Formula  Symmetry  Case  Functional  Remark  net magnetic moment μ [Bohr magnetons per atom]  measured
CaCrOSe  Pmn21, orthorhombic  on the lattice of CaCrOS  HISS  -  0.0  -
Fe3CoPt2  P4/mmm, tetragonal  -  rVV10  -  1.8  -
CaCoMnGe2  I-4m2, tetragonal  +1.5% biaxial strain in the (001) plane  LDA  -  0.4  -
Na2AuCoO4  Cm, monoclinic  +1.5% biaxial strain in the (100) plane  HSE12s  -  0.0  -
Heusler-type trimanganese silicide  -  -1.2% uniaxial strain along [001]  r²SCAN  -  0.7  -
LiPd2Ni9  P-3m1, trigonal  on the lattice of LiPd2Cu9  r²SCAN+rVV10  -  0.6  -
YCrF6  R-3, rhombohedral  -4.5% biaxial strain in the (0001) plane  r²SCAN  -  0.4  -
FeRh2In  R-3m, rhombohedral  -  HSE06  not the ground state  0.0  -
Fe2InPb  Imm2, orthorhombic  -  r²SCAN+rVV10  -  1.2  -
Ni8Sn  I4/mmm  -  r²SCAN+SOC  -  0.4  -
Ti3Co6NiPt2  C2/m  -  PBEsol  -  0.4  -
FeC2N2S2  P-1, triclinic  -  HSE06  -  0.0  -
VWSe2Te2  P3m1  -  PBEsol  -  0.1  -
HfIrPtNi  Pmmm, orthorhombic  -  r²SCAN+rVV10  -  0.2  -
NiPt2Zn  P4/mmm  on the lattice of NiCu2Zn  PBEsol  -  0.0  -
Au2AgCoIn2  P-4m2  -  HSE06  not the ground state  0.3  -
FeCo2NiN  P4/mmm, tetragonal  on the lattice of FeCo2PdN  HSE06  -  1.5  -
Ti4FeS4  I4/m, tetragonal  -  LDA  -  0.2  -
KCoO2  P4/nmm, tetragonal  -  HISS  not the ground state  1.0  -
Ba3NiO4  R-3c, rhombohedral  -1.2% uniaxial strain along [11-20]  PBEsol  -  0.2  -
Ba2CuAuO4  P4/mmm, tetragonal  -  LDA  -  0.0  -
ZrScFePd  I4/mmm, tetragonal  -  r²SCAN  -  0.2  -
Sc2CrMn2Fe  C2/m  -  PBEsol  doubtful  0.3  -
Heusler Co2MnGa  Fm-3m  -2% biaxial strain in the (111) plane  r²SCAN  -  1.1  Co2MnGa (Fm-3m): net moment = 1.02 μB/atom (at 5 K, by SQUID magnetometry, on a single crystal)